Calculated properties

In experiments on SrMnO3 (P63/mmc), the volume is 11.64 Å³/atom (diffraction). With PET-OMat-S (machine-learned potential), we obtain for the strontium manganese oxide SrMnO3 in I4/mcm, tetragonal a mean atomic volume of 11.7 Å³ per atom.

With PBEsol+D3, we obtain for ordered Mg0.5Zn0.5O in P3m1, trigonal ((11-20) in-plane biaxial strain of -1.5%) a mean atomic volume of 11.6 Å³ per atom.

Calculations on a sheet of GeSb2Te4 with HSE06 (remark: doubtful) yield an ionisation energy of 5.40 eV.

With PBE, we obtain for ordered WSi0.5Ge0.5 in Pmmm, orthorhombic a density of states N(E) averaged over approximately EF ± 0.2 eV of 0.687 states/eV per atom and an average band velocity magnitude at EF of 6.256 10⁵ m/s.

Calculations on ordered Cd0.75Zn0.25S in Cm, monoclinic (+2.4% strain along [100], no Poisson relaxation) with r2SCAN yield an orientationally averaged effective hole mass (harmonic average) of 0.428 m₀, an E(ε) − E(0) of 3.526 meV atom⁻¹ and a uniaxial stress (tension positive) of 2.232 GPa.

Calculations on ordered Hf0.5Zr0.5GeO4 in P2, monoclinic with PBE yield an average Ge-site bond length (6 nearest neighbors) of 1.949 angstrom.

Calculations on the lithium bismuth oxide LiBiO3 in R-3c, rhombohedral (with the lattice vectors of LiNbO3) with SevenNet-l3i5 (machine-learned potential) yield a lowest optical-branch frequency at the BZ center (negative for an imaginary mode) of -225.2 cm⁻¹.

Experiment gives MgO (Fm-3m) a Poisson's ratio of 0.175 (cubic, polycrystal, 293 K), a longitudinal speed of sound of 9.709 km/s (rock salt, 293 K, Hill average of single-crystal constants, resonance), a transverse speed of sound of 6.01 km/s (periclase) and a Debye temperature of 946 K (calorimetric, low-temperature limit). Calculations on the magnesium oxide MgO in Fm-3m, cubic with optB88-vdW yield a ν (Hill average) of 0.175, a polycrystalline longitudinal elastic wave velocity vl of 9.634 km/s, an isotropic aggregate VS of 6.049 km/s and an elastic Debye temperature θD of 931.2 K.